Calculated properties

crystal; symmetry; system; theory; remark; result; lab value
wurtzite InAs; P63mc; (10-10) surface, 14.9 Å film; PBE0+D3(BJ); -; calculated smallest direct gap 1.685 eV; InAs (wurtzite, P63mc): band gap = 0.44 eV (nanostructure, 300 K, polarized photocurrent spectroscopy)
Mo1 Ti1; Cmmm; -; SevenNet-l3i5 (machine-learned potential); -; formation energy -0.16 eV per atom; -
Ge1 Si5; Imm2; (1 0 0) surface plane, d_slab = 7.8 Å, hydrogen termination; DFT-HSE06; doubtful: the k-mesh, or the interpolation on it, may be too coarse; calculated smallest direct gap 1.944 eV; -
LiCdC12; P6/mmm; -; GFN1-xTB (tight binding); -; density of states within about 0.4 eV of the Fermi level 0.111 states/eV per atom; -
Ag2CS3; Cmc21; -; SevenNet-0 (machine-learned potential); -; elastic Debye temperature 158.1 K; -
Mo1 O8 Ti1 V2; P-1; -; DFT-PBEsol; -; "density of states within about 0.4 eV of the Fermi level 0.541 states/eV per atom; spin polarisation near the Fermi level 46.41 %; largest spin moment on one atom 0.974 μB"; -
Ge1 S2 Se2 Sn1; P2/m; 2D sheet, 2L; PBEsol+D3(BJ); -; calculated band gap 0.17 eV; -
LiCuHBr; R3m; (11-20) surface, 3.8 Å film; DFT-PBEsol; -; calculated smallest direct gap 3.016 eV; -